We ran r²SCAN on orthorhombic CsFeS2 (Immm) and found that its calculated bandgap energy is 1.35 eV.
We ran PBEsol on rhombohedral Sc3InO6 (R3) and found that its mean atomic volume is 11.8 Å³/atom.
When MnP-type PdSi (biaxially strained by +2.4% in the (010) plane) is calculated with revPBE, the electronic DOS in a window of about ±0.2 eV centered on the Fermi energy is 0.275 states/eV per atom.
We ran WC on gray antimony (Sb) (biaxially strained by +0.75% in the (0001) plane) (remark: doubtful) and found that its electronic DOS in a window of about ±0.2 eV centered on the Fermi energy is 0.072 states/eV per atom.
When C15 ZrMn2 (Fd-3m) (ferromagnetic configuration) is calculated with r²SCAN (remark: doubtful: it includes the strain energy of another functional's geometry), the formation enthalpy is 0.00 eV/atom. Experimentally, ZrMn2 (P63/mmc) has a formation enthalpy of -74.1 kJ/mol, or -0.256 eV/atom (powder, high-temperature direct synthesis calorimetry).
We ran PBE on trigonal Ag2Cu7Sn2Bi (P3m1) and found that its mean atomic volume is 16.4 Å³/atom.
When a two-dimensional crystal of ScSbSe2Te is calculated with PBE (remark: doubtful), the E_vac − E_VBM is 5.95 eV.
When trigonal GeBi4Te7 (P-3m1) (at a pressure of 3 GPa) is calculated with GFN1-xTB (tight binding), the mean atomic volume is 27.8 Å³/atom.
We ran r²SCAN on tetragonal KCeIrO4 (I4mm) (remark: doubtful: it includes the strain energy of another functional's geometry) and found that its formation enthalpy is -2.08 eV/atom.
We ran HSEsol on orthorhombic MgCl2 (Pnnm) and found that its calculated bandgap energy is 6.30 eV. In the lab, MgCl2 (R-3m) shows a band gap of 9.2 eV.
When SiC (P3m1) is calculated with WC, the electronic DOS in a window of about ±0.2 eV centered on the Fermi energy is 0.322 states/eV per atom.
When BaLaBi (I4/mmm) is calculated with PBE, the formation enthalpy is -0.78 eV/atom.
We ran AM05 on cubic ThC12 (Fm-3m) and found that its electronic DOS in a window of about ±0.4 eV centered on the Fermi energy is 0.253 states/eV per atom.
When trigonal TaAlN2 (P-3m1) is calculated with LDA, the electronic DOS in a window of about ±0.2 eV centered on the Fermi energy is 0.223 states/eV per atom and the mean Fermi velocity ⟨vF⟩ is 5.112 10⁵ m/s.
We ran GLLB-SC on rhombohedral CsKH6SnO6 (R3) and found that its electron effective mass m* is 0.52 m_e.
We ran r2SCAN+SOC on tetragonal ordered Zr0.75Hf0.25O2 (P4/mmm) and found that its hole effective mass mh* harmonically averaged over directions is 0.719 m_e.
We ran GFN1-xTB (tight binding) on a two-dimensional crystal of ordered Mo0.25W0.75Se2 (under an in-plane biaxial strain of +2%) and found that its strain-induced change in total energy is 8.731 meV atom⁻¹ and its mean normal membrane stress (tension positive) is 2.142 N/m.
We ran PBEsol on cubic Si3C5 (P-43m) (remark: without LO-TO splitting) and found that its highest phonon wavenumber at q = 0 (without LO–TO splitting) is 894 cm^-1.
We ran r²SCAN on tetragonal BaPbTi2O6 (P4/mmm) (remark: doubtful) and found that its hole effective mass mh* harmonically averaged over directions is 1.099 m_e.
When rhombohedral ordered LiTa0.5Nb0.5Se3 (R3) is calculated with HSE06@PBE, the calculated lowest direct band-gap energy E_dir is 1.350 eV.
We ran PBEsol on cubic CsTlF3 (Fm-3m) and found that its calculated lowest direct band-gap energy E_dir is 2.649 eV.
We ran PBE0@PBE on BiGaS3 (R3c) (at 0.5 GPa) and found that its calculated lowest direct band-gap energy E_dir is 2.251 eV.
We ran LDA on trigonal Te and found that its mean atomic volume is 32.1 Å³/atom. Measurements on it find a volume of 33.77 Å³/atom (diffraction).
We ran rigid-ion Morse (force field) on orthorhombic ordered Ge0.5Sn0.5O2 (Cmmm) (-1.5% uniaxial strain parallel to [010]) and found that its strain-induced change in total energy is 3.695 meV atom⁻¹ and its applied uniaxial stress (σ > 0 for tension) is -7.487 GPa.